DFT results

Ag2CdSiS4 (Pmn21) by HSE06 => calculated direct band gap 2.24 eV, calculated band gap in the presence of spin-orbit coupling 2.23 eV [experiment: band gap = 2.56 eV (powder, diffuse reflectance)]
As6 Ba3 K8 Li4 Ni3 S6 (Pmma) by HSE06 => calculated direct band gap 1.43 eV
Ba2 Bi1 O6 Sb1 (C2/m) by HSE06 => calculated direct band gap 3.93 eV, calculated band gap in the presence of spin-orbit coupling 2.51 eV
MoO3 (I41/a) by HSE06 => calculated direct band gap 2.65 eV [experiment: MoO3 (orthorhombic alpha-MoO3, Pnma): smallest direct gap = 3.2 eV (nanostructure, diffuse reflectance spectroscopy)]
BaCu2O4 (Cmmm) by HSE06 => calculated direct band gap 3.01 eV
calcite-type VBO₃ by r2SCAN+U => calculated direct band gap 1.21 eV
Mg1 O2 Rb2 (I-42d) by HSE06 => calculated direct band gap 3.57 eV, calculated band gap in the presence of spin-orbit coupling 3.19 eV, mass density 4.11 g cm⁻³, formation energy with respect to competing phases 139 meV per atom
Ag20 Bi3 F31 O1 Tc1 (Cm) by HSE06 => calculated direct band gap 2.46 eV
orthorhombic CaGeO₃ perovskite by HSE06 => calculated direct band gap 3.98 eV, calculated band gap in the presence of spin-orbit coupling 3.91 eV, mass density 5.17 g cm⁻³, formation energy with respect to competing phases 95 meV per atom [experiment: density = 5.17 g/cm³ (perovskite)]
B1 Be4 P1 S4 (R3m) by HSEsol => calculated direct band gap 4.38 eV, mass density 2.53 g cm⁻³, formation energy with respect to competing phases 89 meV per atom
Ni1 O6 Sr2 Ta1 (I4/m) by HSE06 => calculated direct band gap 1.43 eV
Bi1 Ca1 O6 V1 Zn1 (P2₁) by HSE06 => calculated direct band gap 3.13 eV